Calculated properties

We ran r2SCAN+rVV10 on substitutional Pb on the Sc site (site 2 of 4) in strontium scandium oxide Sr$_{3}$Sc$_{4}$O$_{9}$ [R3, #146] (sublattice concentration 1/8) and found that its net spin moment of the cell is 1 μB and its largest spin moment on one atom is 0.169 μB.
When a neutral Rh vacancy in Rh2CuAl8 [C2/m] (33-atom cell) is calculated with r2SCAN+rVV10+SOC, the density of states within about 0.4 eV of the Fermi level is 0.277 states/eV per atom.
When Pb substituting for Bi in Y4GeBiSe2 [P2/m] (1 in 4) is calculated with HISS, the density of states within about 0.4 eV of the Fermi level is 0.203 states/eV per atom.
When the (0 0 1) surface plane of Y$_{4}$Ge$_{2}$N [I4/mmm, #139] (7.5 Å thick) is calculated with TM, the work function is 2.8 eV.
When substitutional Mo on the Zr site (next to 2 In and 10 Zr) in Zr-In compound Zr$_{5}$In [P$\bar{6}$2m, #189] (sublattice concentration 1/30) is calculated with r2SCAN, the density of states within about 0.4 eV of the Fermi level is 0.932 states/eV per atom.
When the (110) surface of Hf2Zr3C2N3 [I4/mmm] (6.9 Å film) is calculated with HSE06, the density of states within about 0.2 eV of the Fermi level is 0.179 states/eV per atom.
We ran r2SCAN on a neutral native P interstitial in Bi$_{2}$Hf$_{4}$AsP [P$\bar{3}$m1, #164] (supercell of 32 atoms) and found that its density of states within about 0.4 eV of the Fermi level is 0.330 states/eV per atom.
We ran BLYP on the Hf-Mn-Au compound HfMnAu$_{4}$ [P4/mmm, #123] and found that its net magnetic moment is 0.7 μB per atom.
We ran r2SCAN+rVV10 on the palladium nickel phosphide PdNi$_{2}$P [Cmcm, #63] and found that its density of states within about 0.2 eV of the Fermi level is 0.414 states/eV per atom.
When the (1 1 0) surface plane of Hf-Mo-Pd compound Hf$_{4}$MoPd [P4/mmm, #123] (11.7 Å thick) is calculated with PBEsol, the density of states within about 0.2 eV of the Fermi level is 1.163 states/eV per atom.
We ran HSE12s on the tungsten vanadium oxide WV$_{2}$O$_{6}$ [P4$_{2}$/mnm, #136] and found that its largest spin moment on one atom is 1.656 μB. When it is measured, the ordered moment is 0.9 μB (for V, neutron powder diffraction).
We ran r2SCAN+rVV10 on the vanadium sulfide VS$_{2}$ [R3m, #160] and found that its net magnetic moment is 0.3 μB per atom.